Simulation summary

| Compound | Symmetry | System | Method | Remark | Result | measured |
|---|---|---|---|---|---|---|
| Fe2Pd3Cu | P4/mmm, No. 123 | - | DFT-PBEsol | - | net moment 1.1 μB per atom | - |
| orthorhombic NiGe | Pnma | - | r2SCAN+rVV10 | - | volume 13 Å³ per atom | volume = 13.40 Å³/atom (diffraction) |
| FeGa2 | Pmmm, No. 47 | - | HISS | - | density of states within about 0.4 eV of the Fermi level 0.240 states/eV per atom; highest zone-centre vibration of the computed cell 296.9 cm⁻¹; largest spin moment on one atom 2.844 μB | - |
| Sc2NiGa3 | P3m1 | - | HISS | - | density of states within about 0.2 eV of the Fermi level 0.341 states/eV per atom | - |
| VMnIrNi | Pmmm | +2% uniaxial strain along [100] | optB88-vdW | doubtful | density of states within about 0.2 eV of the Fermi level 0.987 states/eV per atom; mean Fermi velocity 2.861 10⁵ m/s; spin polarisation near the Fermi level -2.17 %; largest spin moment on one atom 2.474 μB | - |
| ZnZrRuRh | F-43m, No. 216 | - | PET-OMat-S (machine-learned potential) | - | shear modulus (Hill average) 58.93 GPa; Young's modulus (Hill average) 158.2 GPa; elastic constant C11 221.5 GPa; elastic constant C12 139.2 GPa; elastic constant C44 74.97 GPa; Poisson's ratio (Hill average) 0.342 | - |
| ZrPt2S2Te4 | P3m1 | at 0.5 GPa | r2SCAN+rVV10 | - | change in volume -1.503 % | - |
| Pd4Zn2GaSn | P4/mmm | - | GAM | - | energy of formation -0.7 eV per atom | - |
| Ti4TaV3Mn2 | Amm2 | +2% uniaxial strain along [100] | DFT (LDA) | - | theoretical band gap 0.0 eV | - |
| HgSnSTe | C2/m, No. 12 | - | DFT (LDA) | - | theoretical band gap 0.0 eV | - |
| Rh2PdZn3 | P4/mmm | - | PET-OMat-S (machine-learned potential) | - | volume 14 Å³ per atom | - |
| MoNi2P2 | P-3m1, No. 164 | - | DFT-PBEsol | - | shear modulus (Hill average) 70.77 GPa; Young's modulus (Hill average) 191.3 GPa; elastic constant C11 317.8 GPa; elastic constant C12 173.9 GPa; elastic constant C13 162.1 GPa; elastic constant C33 298.4 GPa | - |
| SrGeN2 | I-42d, No. 122 | - | DFT-HSE06 | - | theoretical smallest direct gap 3.990 eV | - |
| TaHf3C4 | Pm-3m, No. 221 | - | DFT-PBEsol | - | bulk modulus 274 GPa | - |
| Mg4HgSTe4 | R3m, No. 160 | - | rVV10 | - | mean electron mass 0.10 electron masses | - |
| Ti5Mo | P4/mmm, No. 123 | - | r2SCAN+SOC | - | density of states within about 0.2 eV of the Fermi level 1.783 states/eV per atom | - |